DFT results

## intermetallic SrMgSn(001) slab [No. 62], 13.1-Å-thick slab
PBEsol+D3(BJ) results
electron affinity: 1.58 eV

## ScI3, Ti substituting for Sc in a sheet, 1 in 8
AM05 results
electron affinity: 4.52 eV

## intermetallic Cr₄Ga [No. 87]
OFR2 results
density of states within about 0.4 eV of the Fermi level: 0.685 states/eV per atom

## GaAlNP [No. 31], neutral point defect Nᵢ, supercell size: 32 atoms
PBEsol results
largest shift of a host atom: 0.522 Å

## L12-ordered Au₃Cu, point defect Ga_Cu, x_Ga = 25%
r2SCAN+SOC results
density of states within about 0.4 eV of the Fermi level: 0.313 states/eV per atom

## intermetallic IrAl₃ [No. 62]
r²SCAN results
remark: doubtful: it relaxed to a cell whose proportions differ from the given one's by over 8%
energy of formation: -0.74 eV per atom

## Zr₃TaSe₇Te [No. 8], nanosheet, 2-layer-thick film
r2SCAN+rVV10 results
work function: 5.10 eV

## Ti5MoMn6 [Immm]
LDA results
density of states within about 0.4 eV of the Fermi level: 0.931 states/eV per atom

## ScNbB3 [Cmcm], neutral B vacancy (site 1 of 3), 50-atom cell
r²SCAN results
density of states within about 0.4 eV of the Fermi level: 0.301 states/eV per atom

## tetragonal double perovskite Ba₂YTaO₆
PBEsol results
volume: 14.8 Å³ per atom

## scandium copper silver selenide (Sc₃Cu₂AgSe₆) [No. 162]
r²SCAN results
bulk modulus: 76 GPa

## strontium copper arsenide (SrCu₄As₂) [No. 136], neutral point defect V_Sr, supercell size: 28 atoms
HSE06 results
density of states within about 0.4 eV of the Fermi level: 0.202 states/eV per atom

## intermetallic Zr₂Rh₂₅ [No. 166], large pair separation
TM results
remark: doubtful: it includes the strain energy of another functional's geometry
interaction energy of the pair (negative for attraction): 0.136 eV

## TaNbWMo3 [P21/m]
r2SCAN+SOC results
computed band gap: 0.00 eV

## ordered Ta₀.₅Nb₀.₅W₃ [No. 44]
HSE12s results
computed band gap: 0.00 eV

## In2Ga2S5Se [C2], (100) surface, 4.6 Å film
PBEsol results
computed smallest direct gap: 0.909 eV

## ordered Hf₀.₅Zr₀.₅O₂ [No. 109], neutral point defect Zr_Hf, supercell size: 24 atoms
HSE06 results
mean outward shift of the defect site's first shell of neighbours: 0.004 Å
largest shift of a host atom: 0.006 Å

## lanthanum palladium platinum germanide (La₃PdPtGe₄) [No. 8]
MS2 results
density of states within about 0.4 eV of the Fermi level: 0.549 states/eV per atom

## cesium nickel bromide (CsNiBr₃) [No. 194], (112̄0) surface, 14.8-Å-thick slab
PBEsol results
computed band gap: 0.45 eV

## indium bismuth sulfide (InBiS₂) [No. 11]
PET-OMAD-S (machine-learned potential) results
shear modulus (Hill average): 15.48 GPa
Young's modulus (Hill average): 41.44 GPa
Poisson's ratio (Hill average): 0.339
longitudinal speed of sound in a polycrystal: 3.211 km/s
transverse speed of sound in a polycrystal: 1.586 km/s
elastic Debye temperature: 178.6 K

## Ca3AgIn2 [P4/mmm], (110) surface, 13.1 Å film
vdW-DF-cx results
remark: doubtful: it includes the strain energy of another functional's geometry
surface energy: 0.79 J/m²

## GeS2 [I-42d], In substituting for Ge, 1 in 16
HSE06 results
computed widest gap near the Fermi level: 3.390 eV
largest spin moment on one atom: 0.095 μB
experimental value: undoped GeS2 (amorphous): optical gap 3.2 eV (298 K, approximate)

## MgBiS₂Br, (100) thin film, ≈13-Å-thick layer with the outermost Bi substituted by In, indices in the ordered crystal's lattice basis
PBEsol results
mean distance to the nearest neighbour: 2.495 Å
height between the outermost atoms: 12.07 Å
distance from a replaced site to the nearest atom of the rest of the film: 2.410 Å

## intermetallic NiCu₁₅ [No. 187], neutral point defect V_Cu (site 1 of 5), supercell size: 48 atoms
SOGGA11 results
density of states within about 0.4 eV of the Fermi level: 0.386 states/eV per atom

## MgZn₄S₃Te₂(112̄0) slab [No. 160], 6.0-Å-thick slab
PBEsol results
ionization potential: 5.72 eV

## iridium sulfide (Ir₃S₈) [No. 148]
PBEsol results
energy of formation: -0.44 eV per atom

## calcium nickel indium germanide (Ca₃NiIn₃Ge₂) [No. 189], (101̄0) surface, 6.3-Å-thick slab
PBEsol+DMFT results
largest lasting moment of a d shell in the paramagnet: 0.089 μB
largest instantaneous moment of a d shell: 0.959 μB
mass enhancement of the quasiparticles: 1.059

## MgGeN₂(110) slab [No. 122], 5.0-Å-thick slab
rev-vdW-DF2 results
computed band gap: 1.42 eV
experimental value: MgGeN2 (Pna21): band gap 4.28 eV (film, optical transmittance)

## La₃PSe₂ [No. 12], neutral point defect Se_P, supercell size: 36 atoms
PBEsol results
density of states within about 0.4 eV of the Fermi level: 0.490 states/eV per atom

## intermetallic VNi₅(110) slab [No. 12], 9.4-Å-thick slab
HISS results
density of states within about 0.2 eV of the Fermi level: 0.465 states/eV per atom

## AuCuSn3 [P-1], (110) surface, 7.6 Å film
vdW-DF-cx results
work function: 4.24 eV

## beryllium zinc sulfide (BeZn₃S₄) [No. 215], point defect Cd_Zn, 1 out of 12
SCAN0 results
computed widest gap near the Fermi level: 4.805 eV
computed gap between filled and empty levels: 4.805 eV